Computed values

cubic perovskite barium zirconate by HSE06 => mean atomic volume 14.7 Å³ per atom [observed: volume 14.73 Å³/atom (diffraction)]
Li2Sn(OH)6 (P21/c) by r2SCAN => shear elastic modulus 26 GPa, Young's modulus 66 GPa
Ag2BeSnTe4 (I-42m, tetragonal) by HSEsol => ΔE_f -0.23 eV/atom
ScInTe3 (P3m1, trigonal) by HSE06 => calculated minimum vertical gap between the valence and conduction bands 1.39 eV, calculated SOC-corrected band gap 0.82 eV